{"formula": "A15 V3Ge", "sg": "Pm-3n", "xc": "PET-OMAD-S (machine-learned potential)", "volume [Å³ per atom]": 13.0, "measured": "volume = 13.61 Å³/atom (diffraction)"}
{"formula": "orthorhombic O4TaV", "sg": "Pmmm, orthorhombic", "xc": "PET-OMat-S (machine-learned potential)", "volume [Å³ per atom]": 11.6}
{"formula": "orthorhombic BCoNi", "sg": "Ima2, orthorhombic", "case": "(001) in-plane biaxial strain of -0.8%", "xc": "PET-OMat-S (machine-learned potential)", "volume [Å³ per atom]": 8.6}
{"formula": "rhombohedral AlAsGa3Sb3", "sg": "R3m, rhombohedral", "case": "(0001) in-plane biaxial strain of -1.5%", "xc": "PBEsol", "volume [Å³ per atom]": 26.5}
{"formula": "monoclinic MgO6Zn5", "sg": "Cm, monoclinic", "case": "under uniaxial strain of +2.4% in the [100] direction", "xc": "PBE", "volume [Å³ per atom]": 12.4}
{"formula": "alpha′-Ag3In", "sg": "Pm-3m, cubic", "case": "under uniaxial strain of +2% in the [001] direction", "xc": "MACE-MPA-0 (machine-learned potential)", "volume [Å³ per atom]": 19.1, "measured": "unstrained Ag3In (Pm-3m): volume = 17.79 Å³/atom (diffraction)"}
{"formula": "trigonal Ag2As2Ce", "sg": "P-3m1, trigonal", "xc": "PET-OMat-S+D3(BJ) (machine-learned potential)", "volume [Å³ per atom]": 21.3}
{"formula": "monoclinic AlInO3", "sg": "Cm, monoclinic", "xc": "MACE-MPA-0+D3(BJ) (machine-learned potential)", "volume [Å³ per atom]": 11.5}
{"formula": "monoclinic GaIn2N4Y", "sg": "Pm, monoclinic", "xc": "PBEsol", "volume [Å³ per atom]": 14.8}
{"formula": "orthorhombic IrPdSi2", "sg": "Pmn2_1, orthorhombic", "case": "(001) in-plane biaxial strain of -1.5%", "xc": "PBEsol", "volume [Å³ per atom]": 14.1}
{"formula": "tetragonal Ba2NbO6Y", "sg": "P4/mmm, tetragonal", "xc": "r2SCAN", "volume [Å³ per atom]": 15.3, "measured": "Ba2NbO6Y (Fm-3m): volume = 14.99 Å³/atom (diffraction)"}
{"formula": "1T-hafnium disulphide", "sg": "P-3m1, trigonal", "case": "(0001) in-plane biaxial strain of +0.5%", "xc": "LDA", "volume [Å³ per atom]": 20.9}
{"formula": "tetragonal GeO8SiZr2", "sg": "I-4, tetragonal", "case": "(100) in-plane biaxial strain of -2%", "xc": "PBE", "volume [Å³ per atom]": 10.2}
{"formula": "trigonal Cd2SSe", "sg": "P3m1, trigonal", "case": "P3m1 atomic arrangement with 50% mixed pairs", "xc": "Stillinger-Weber (force field)", "volume [Å³ per atom]": 26.2}
{"formula": "CsCl-type AuZn", "xc": "PET-MAD-S 1.6 (machine-learned potential)", "volume [Å³ per atom]": 15.6, "measured": "volume = 15.48 Å³/atom (diffraction)"}
{"formula": "cubic BePS4Sc3", "sg": "P-43m, cubic", "xc": "PBE", "volume [Å³ per atom]": 19.7}